formula  symmetry  system  method  remark  computed band gap [eV]  experimental value
HfZrCN  P6̄m2  superlattice period 2 + 2  DFT-PBE  -  0.00  -
TiSiO4  Cmmm  -  HSE03  -  2.37  -
Zn6SSe5  Cm  -  DFT-PBE  -  1.24  -
cubic perovskite SrZrO₃  -  -  DFT-PBE  -  3.33  -
GeC  -  atomically thin sheet  DFT-HSE06  -  2.91  -
BaSrZnMoO₆  R3̄m  superlattice period 2 + 2  HSE06@PBE  -  4.03  -
CsSnCl₂Br  P4/mmm  -  PBE0  -  1.84  CsSnCl2Br (alloy, Pm-3m): band gap 2.42 eV (diffuse reflectance)
Mo2Se3Te  P3m1  -  HSE06@PBE  -  1.00  Mo2Se3Te (alloy, P63/mmc): optical gap 1.42 eV (1 layer, photoluminescence peak)
ZnCdHg4S2Te4  P3m1  1 + 1 superlattice  DFT (LDA)  -  0.00  -
orthorhombic SiS₂  -  -  GW (G₀W₀@PBEsol)  -  4.30  -
Bi₂Te₃  -  atomically thin sheet, bilayer, 0° twist, Te atop Bi  DFT (LDA)  -  0.62  -
InS  -  atomically thin sheet, bilayer, parallel stacking, S over S  vdW-DF-cx  -  1.59  -
LaYCl₆  P6̄  -  GW (G₀W₀@PBE)  doubtful  8.29  -
wurtzite HgS  -  -  DFT (LDA)  -  0.00  HgS (cinnabar (alpha), P3121): band gap 2.1 eV (direct)
WSSe  -  atomically thin sheet  HSE06@PBE  -  2.37  -
CsCl-type CsBr  Pm3̄m  -  PBE0@PBE  -  6.32  band gap 7.3 eV (CsCl type, mostly low-temperature values)
Sb₂SeTe₂  -  atomically thin sheet  PBE+D3(BJ)  -  0.86  -
MoS₂  -  atomically thin sheet  DFT-PBE  -  1.79  -
Ba₂TeSe  P4/nmm  superlattice period 4 + 4  DFT-PBEsol  -  1.31  -
ZrSnS3Te  P1  1 + 1 superlattice  GW (G₀W₀@PBE)  -  1.78  -
Ca2TeSe  P4/mmm  3 + 3 superlattice  HSE06@PBE  -  2.39  -
WSe₂  -  atomically thin sheet, bilayer, 0° twist, Se atop W  rev-vdW-DF2  -  1.38  -
KLiClI  R3m  -  r2SCAN+D3(BJ)  -  4.29  -
YCl  -  atomically thin sheet  PBE+D3(BJ)  -  0.00  -